Calculated properties

SnTiBiTlO₆ (No. 160)
functional: r²SCAN
cell volume per atom: 13.7 Å^3/atom

Pd₆ZrSc (No. 123)
functional: r²SCAN
cell volume per atom: 15.8 Å^3/atom

Pr3Os4Al12 (P63/mmc)
functional: r²SCAN
cell volume per atom: 17.4 Å^3/atom

BiK₃Te₃ (No. 198)
functional: r²SCAN
cell volume per atom: 40.6 Å^3/atom
measured: volume = 39.82 Å³/atom (diffraction)

NbKS₂ (No. 194)
functional: r²SCAN
cell volume per atom: 20.1 Å^3/atom
measured: volume = 19.65 Å³/atom (diffraction)

Bi₂CaO₄ (No. 12)
functional: r²SCAN
cell volume per atom: 17.5 Å^3/atom

Th₄Ca₂P₅ (No. 166)
functional: r²SCAN
cell volume per atom: 27.5 Å^3/atom

Nb₅Sc₄C₄N₅ (No. 164)
functional: GGA-PBEsol
cell volume per atom: 11.0 Å^3/atom

ZnCuS₂ (No. 122)
functional: r²SCAN
cell volume per atom: 18.4 Å^3/atom

LaPtP (P213)
functional: r²SCAN
cell volume per atom: 21.6 Å^3/atom

BeSiPON₃ (No. 11)
functional: r²SCAN
cell volume per atom: 9.5 Å^3/atom

Nd3Th4N7 (R3)
functional: GGA-PBEsol
cell volume per atom: 16.8 Å^3/atom